Simulation summary

- PdFe2Cr3O8 [C2/m, monoclinic]: PBE+U ΔEf -1.9 eV/atom
- CrVO4-type PVO4, -1.5% biaxial strain in the (001) plane: PET-OMat-S (machine-learned potential) volume 11 Å³ per atom [measured: unstrained PVO4 (Cmcm): volume = 10.65 Å³/atom (diffraction)]
- CsCl-type CsH [Pm-3m]: HSE06@PBE calculated Eg^dir 3.679 eV [measured: CsH (Fm-3m): band gap = 4.4 eV (at zero pressure)]
- SiSSe [P3m1, trigonal]: optB88-vdW volume 20 Å³ per atom
- GeTeSe4 [Cmmm, orthorhombic], at 3 GPa: LDA (remark: doubtful: the cell's symmetry or starting geometry may have kept it from a lower structure) near-Fermi-level density of states (DOS, window half-width ≈ 0.2 eV) 0.585 states/eV per atom
- ordered Hf0.5Zr0.5Si0.5Ge0.5O4 [Cm, monoclinic]: vdW-DF conduction-band effective mass 1.03 m_e
- orthorhombic perovskite PbBaO3: PET-OMat-S+D3(BJ) (machine-learned potential) volume 16 Å³ per atom [measured: volume = 15.44 Å³/atom (diffraction)]
- Be3MgO4 [Amm2]: PBE volume 9 Å³ per atom
- InZnFeCr [P4mm, tetragonal]: SevenNet-0 (machine-learned potential) volume 15 Å³ per atom
- SnC [P6_3mc, hexagonal], +1% biaxial strain in the (0001) plane: GLLB-SC direction-averaged hole mass mh (harmonic mean) 0.188 m_e
- Sn2Co3Mn3 [Amm2, orthorhombic], -3% biaxial strain in the (001) plane: LDA calculated energy gap 0.0 eV
- VTiB [Pnma, orthorhombic]: PBE ΔEf -0.3 eV/atom